Computed values

## CaPaP2 in R-3m
r²SCAN results
largest atomic moment: 0.48 μB
magnetisation: 0.00 T
size of the spin polarisation at Fermi level: 0.0 %
lead of parallel spins over the best other order: -9 meV per magnetic atom

## ZrSnO4 in Pnc2
r²SCAN results
static permittivity: 17.5

## NeHg2SbF6 in P-1
r²SCAN+rVV10 results
energy of formation: -1.82 eV per atom

## LiIrSn2 in Fm-3m, wavelength: 633, thickness: 10
PBEsol results
chroma C*: 5
share of sunlight that a flat surface absorbs: 47 %
transmittance of daylight through a film 10 nm thick: 22 %
width of the hyperbolic range of photon energy: 0.00 eV
contrast of the reflectance between polarisations at 633 nm: 0 points
mean absorption of a small sphere in water from 400 to 700 nm: 10.5 μm² per μm³

## TlBa3N3 in P63/m
r²SCAN results
volume: 24.4 Å³ per atom

## ordered CaHf0.5Zr0.5N2 in R-3m
r²SCAN results
volume: 13.1 Å³ per atom

## RbGeSiH in Pmn21
r²SCAN with independent particles and r²SCAN's gap, at long wavelengths results
long-wave birefringence by independent particles: 0.484
long-wave refractive index by independent particles: 2.82

## RbCd2 in Imma
r²SCAN results
energy of formation: -0.05 eV per atom

## MgBAsO4 in Pnma
HSE06 results
energy of formation: -2.11 eV per atom

## Sn2O3 in R-3
r²SCAN results
theoretical band gap: 2.93 eV

## cubic BaSnO3
r²SCAN+rVV10 results
energy of formation: -2.56 eV per atom

## Ge2Se3 in P21
r²SCAN+rVV10 results
volume: 29.7 Å³ per atom

## ordered SrAlSn0.5Si0.5 in Pmm2
r²SCAN results
density: 3.84 g/cm³
energy above competing phases: 40 meV/atom
cohesive energy: 3.59 eV/atom
states at Fermi level: 0.37 per eV per atom

## MnPdGe in P-62m
r²SCAN results
root-mean-square Fermi velocity: 4.87 10⁵ m/s
excess of the majority spin's squared plasma frequency over the minority's: 7.2 eV²

## Ca2RhH7 in R-3m
r²SCAN results
electronic permittivity by r2SCAN: 3.12

## beta-Si3N4 in P63/m
r²SCAN+rVV10 with independent particles and HSE06's gap, at long wavelengths results
long-wave birefringence by independent particles: 0.013
long-wave refractive index by independent particles: 1.96
experiment: refractive index = 2.05 (β, at 589 nm, least principal value, depends strongly on additives or impurities)

## NaAlH4 in I-4
r²SCAN results
energy of formation: -0.16 eV per atom
experiment: NaAlH4 (I41/a): formation enthalpy = -27 kcal/mol (298 K, crystalline)

## La2O2Te in I4/mmm, temperature: 300, carriers: holes, doping: 19
r²SCAN results
electronic permittivity, as AMSET was given it: 6.2
static permittivity, as AMSET was given it: 21.4
polar phonon's effective energy: 33 meV
longitudinal modulus, as AMSET was given it: 120 GPa

## K3S3Cl in Ama2
DD-r²SCANH results
theoretical band gap: 4.17 eV

## TiV4B4P3 in Amm2
r²SCAN+rVV10 results
energy of formation: -0.84 eV per atom

## Li2MnZr2Cl12 in P312
a learned potential, Reuss's bound at 300 K, on a structure that the potential relaxed and DFT didn't results
Reuss bulk modulus at 300 K by a learned potential: 29.8 GPa

## AgScTe2 in R-3m
derived from perturbation theory for the dielectric response (r²SCAN) results
largest principal refractive index: 3.61
largest principal Born charge of Sc: 4.77 e

## ScBe4P4 in P-3m1
r²SCAN results
density: 2.57 g/cm³
energy above competing phases: 76 meV/atom
cohesive energy: 4.22 eV/atom
states at Fermi level: 0.20 per eV per atom

## monoclinic KClO3 in P21/m
HSE06 results
remark: without LO-TO splitting
top optical phonon: 1035 cm⁻¹
experiment: highest zone-centre phonon = 982 cm⁻¹ (Raman)

## Ba(N3)2 in P21/m
r²SCAN results
density: 3.23 g/cm³
energy above competing phases: 61 meV/atom
cohesive energy: 4.63 eV/atom
experiment: density = 3.22 g/cm³

## LaRuSi2 in P21/m
r²SCAN results
phonon-limited resistivity at 300 K along the best direction in r2SCAN: 36.20 μΩ cm
ratio of the highest to the lowest resistivity by direction in r2SCAN: 1.89
phonon-limited resistivity at 77 K by Ziman's formula in r2SCAN: 6.05 μΩ cm
rise of the phonon-limited resistivity with temperature at 300 K in r2SCAN: 0.377 % per K
Drude lifetime of the electrons at 300 K in r2SCAN: 9.5 fs
plasma energy in r2SCAN: 3.46 eV

## KBa2 in P63/mmc
r²SCAN results
largest atomic moment: 0.17 μB
magnetisation: 0.01 T
size of the spin polarisation at Fermi level: 22 %
lead of parallel spins over the best other order: 156.5 meV per magnetic atom

## NaAsTe2 in Pc
r²SCAN+rVV10 results
energy of formation: -0.41 eV per atom

## ScPO4 in Cmcm
r²SCAN+D4 results
volume: 11.6 Å³ per atom
experiment: ScPO4 (I41/amd): volume = 10.43 Å³/atom (diffraction)

## NaAgTe in Pnma
r²SCAN results
volume: 25.2 Å³ per atom

## Ta2O3F4 in P4/m
HSE06 results
energy of formation: -3.22 eV per atom

## ErPO4 in I41/amd
HSE06 results
remark: 4f levels left out
theoretical least direct gap: 8.34 eV